Calculated properties

At the vdW-DF-C09 level, SrH2 (Pnma) (on the lattice of BaH2) shows a calculated VBM–CBM gap of 3.06 eV.

At the GW (G0W0 from PBE) level, hexagonal diamond Si (P63/mmc) (-1% uniaxial strain along [1-100]) shows a calculated VBM–CBM gap of 0.79 eV. In experiments on unstrained Si (4-layer polytype, P63/mmc), the band gap is 1.2 eV (optical transmission).

At the PBE+D3(BJ) level, Ag4ClI3 (P3m1) shows a calculated VBM–CBM gap of 1.10 eV.

At the PBE level, Ru2Rh3Co3 (P3m1, #156) shows a calculated VBM–CBM gap of 0.00 eV.

According to HSE06@PBE, a 2D sheet of GeSe (in the SnSe lattice) has a calculated VBM–CBM gap of 1.96 eV.

At the r2SCAN+rVV10 level, In2Ga2SeTe3 (Fmm2, #42) ((001)-plane biaxial strain: -1.2%) shows a calculated VBM–CBM gap of 0.00 eV.

According to HSE06@PBE, wurtzite CdTe (P63mc, #186) has a calculated VBM–CBM gap of 1.60 eV. Measurements on CdTe (P63mc) find a band gap of 1.47 eV (film, UV-Vis absorption).

According to LDA, Al2SeS (R3m) has a calculated VBM–CBM gap of 1.16 eV.

According to PBEsol, Zr2Ag (I4/mmm, #139) (at 3 GPa) has a calculated VBM–CBM gap of 0.00 eV.

At the PBEsol level, CaPbSn2O6 (P4mm, #99) shows a calculated VBM–CBM gap of 1.32 eV.

At the r2SCAN level, LuSBr (Pmmn, #59) shows a calculated VBM–CBM gap of 3.20 eV.

According to HSE03, HfTiNi2Sn2 (Pmn21, #31) (+4.5% biaxial strain in (100), no Poisson relaxation) has a calculated VBM–CBM gap of 0.24 eV.

According to HSE06, Ga2AlAs2Sb (I-4m2, #119) ((001)-plane biaxial strain: -0.5%) has a calculated VBM–CBM gap of 0.98 eV.

According to LDA, PbS (Immm, #71) (in the SnS lattice) has a calculated VBM–CBM gap of 0.00 eV. As measured, unstrained PbS (cubic, Fm-3m) has a band gap of 0.41 eV (298 K).

At the r2SCAN level, LiBiHfSnO6 (F-43m, #216) (at 9 GPa) shows a calculated VBM–CBM gap of 1.76 eV.

At the HSEsol level, La3YO6 (P3m1, #156) ((0001)-plane biaxial strain: -0.5%) shows a calculated VBM–CBM gap of 5.39 eV.

At the PBEsol level, NiSnC (F-43m) shows a calculated VBM–CBM gap of 0.00 eV.

At the LDA level, wurtzite AlP (-3.6% biaxial strain in (11-20), no Poisson relaxation) shows a calculated VBM–CBM gap of 1.29 eV. Experiment gives unstrained AlP (F-43m) a band gap of 2.45 eV (300 K, indirect absorption edge).

At the HSE06@PBE level, Sn2Ge3SiN8 (C2/m, #12) (uniaxial strain ∥ [100]: +0.8%) shows a calculated VBM–CBM gap of 2.13 eV.

At the LDA level, Fe2PtPdNi8 (Pm, #6) (uniaxial strain ∥ [001]: -4.5%) shows a calculated VBM–CBM gap of 0.00 eV.

At the r2SCAN0 level, RbMg4ScAs4 (P2/m, #10) shows a calculated VBM–CBM gap of 2.04 eV.

At the r2SCAN level, CaMnTe2 (C2/m, #12) shows a calculated VBM–CBM gap of 1.29 eV.

At the GW (G0W0 from PBE) level, hexagonal Y2O3 (P-3m1, #164) shows a calculated VBM–CBM gap of 5.84 eV. When Y2O3 (bixbyite, Ia-3) is measured, the band gap is 5.5 eV.

At the optB86b-vdW level, Ti2CN (R-3m, #166) (at 5 GPa) shows a calculated VBM–CBM gap of 0.00 eV.

According to r2SCAN, YScSi2O7 (C2, #5) has a calculated VBM–CBM gap of 5.20 eV.

At the HSE06@PBE level, β-InSe (P63/mmc) (-4.5% biaxial strain in the (0001) plane, other dimensions held) shows a calculated VBM–CBM gap of 1.65 eV. In experiments on InSe (P63/mmc), the band gap is 1.34 eV (as the energy of the lowest free exciton, at 17 K, by optical absorption, on a single crystal).

At the PBEsol+D3 level, Si2GeO6 (C222, #21) (uniaxial strain ∥ [100]: +2%) shows a calculated VBM–CBM gap of 4.47 eV.

According to optB88-vdW, CaFCl (P4/nmm, #129) ((001)-plane biaxial strain: +0.75%) has a calculated VBM–CBM gap of 5.81 eV.

At the WC level, Sn9Pb3O16 (C222) shows a calculated VBM–CBM gap of 0.16 eV.

At the revTPSS level, LuScInN3 (Imm2, #44) shows a calculated VBM–CBM gap of 1.11 eV.

At the HSE06@PBE level, rh-In2O3 (shear strain of +3% between the [1-100] and [0001] directions) shows a calculated VBM–CBM gap of 2.66 eV. In experiments on unstrained In2O3 (corundum (α), R-3c), the optical gap is 3.7 eV.

According to PBE, GeSiO4 (C2, #5) ((001)-plane biaxial strain: +0.75%) has a calculated VBM–CBM gap of 3.97 eV.